DFT results

crystal & space group & system & theory & remark & result & lab value \\
\hline
ScInGaN$_{3}$ & P3m1 & under biaxial strain of -2.4% in the (10$\bar{1}$0) plane, other dimensions fixed & GGA-PBEsol & - & elastic strain energy 21.91 meV atom⁻¹; direction-averaged in-plane stress σ$_{ip}$ (positive for tension) -13.51 GPa & - \\
anatase TiO$_{2}$ & I4$_{1}$/amd & under +1.5% shear between [110] and [001] & GFN1-xTB (tight binding) & - & elastic strain energy 0.260 meV atom⁻¹; shear stress 0.582 GPa & - \\
Ca$_{2}$OBr$_{2}$ & Cmmm & - & GGA-PBE & - & density ρ 3.522 g/cc; mean distance to the closest neighbouring atom 2.615 angstrom; unit-cell parameter a 5.701 angstrom; lattice constant b 12.37 angstrom; unit cell dimension c 3.423 angstrom; average distance from the Ca site to its 2 nearest neighbors 2.304 angstrom & - \\
TaW$_{3}$ & R$\bar{3}$m & - & MS2 & doubtful: it includes the strain energy of another functional's geometry & enthalpy of formation 0.48 eV atom⁻¹ & - \\
ordered Ba$_{0.5}$Sr$_{0.5}$ZrO$_{3}$ & P4/mmm & uniaxial strain ε = +1.6% along [001] & r²SCAN & - & unit-cell parameter a 5.892 angstrom; unit cell dimension c 4.244 angstrom; density ρ 5.674 g/cc; mean distance to the closest neighbouring atom 2.264 angstrom; d$_{min}$(Zr–first shell) 2.083 angstrom; largest Zr–ligand distance in the first coordination shell 2.122 angstrom & - \\
Cd2ZnTe3 & Imm2 & - & GGA-PBE & without LO-TO splitting & highest-frequency Γ mode without LO–TO splitting 196 cm-1 & - \\
BaH2 & Pnma & -2.4% uniaxial strain along [100] & GGA-PBEsol & - & computed direct band gap 3.088 eV & - \\
PdCo$_{3}$Si$_{4}$ & R3 & - & GFN1-xTB (tight binding) & - & C44 59.47 GPa; Poisson's ratio (Hill) 0.349; aggregate compressional wave velocity V$_{P}$ 5.944 km s⁻¹; polycrystalline transverse sound velocity 2.864 km s⁻¹; θ$_{D}$^el 415.4 K & - \\
TaW & Imma & - & EAM (force field) & - & G$_{VRH}$ 105.2 GPa; aggregate Young's modulus Y (VRH) 275.3 GPa; Poisson's ratio (Hill) 0.309; aggregate compressional wave velocity V$_{P}$ 4.601 km s⁻¹; polycrystalline transverse sound velocity 2.417 km s⁻¹; θ$_{D}$^el 314.1 K & - \\
Ta$_{3}$Nb$_{3}$CN$_{2}$ & P3m1 & -2.25% isotropic strain within the (0001) plane & r²SCAN & - & density of electronic states g(E) within roughly 0.2 eV on either side of the Fermi level 0.391 states/eV per atom & - \\
CdMg2ZnO4 & Amm2 & +1.2% biaxial strain in the (001) plane & AM05 & - & computed direct band gap 1.598 eV & - \\
ZrSi$_{5}$N$_{8}$ & I$\bar{4}$ & - & GFN1-xTB (tight binding) & without LO-TO splitting & highest-frequency Γ mode without LO–TO splitting 839 cm-1 & - \\
epsilon-InSe & - & - & r²SCAN+D3(BJ) & - & volume 29.6 Å³/atom & - \\
Na$_{2}$PtO$_{2}$ & Immm & under biaxial strain of +2.4% in the (001) plane, other dimensions fixed & LDA & doubtful & direction-averaged hole mass m$_{h}$ (harmonic mean) 2.349 m0 & - \\
orthorhombic tridymite (SiO$_{2}$) & C222$_{1}$ & uniaxial strain ε = -2.4% along [100] & GGA-PBE & without LO-TO splitting & highest-frequency Γ mode without LO–TO splitting 1219 cm-1 & unstrained SiO2 (P42/mnm): highest zone-centre phonon = 966.2 cm⁻¹ (Raman) \\
Ti$_{2}$ZrO$_{6}$ & Immm & - & GGA-PBE & - & density ρ 5.206 g/cc; mean distance to the closest neighbouring atom 2.088 angstrom; unit-cell parameter a 3.531 angstrom; lattice constant b 4.936 angstrom; unit cell dimension c 10.36 angstrom; average distance from the Ti site to its 8 nearest neighbors 2.116 angstrom & Ti2ZrO6 (srilankite, Pbcn): density = 4.77 g/cm³ \\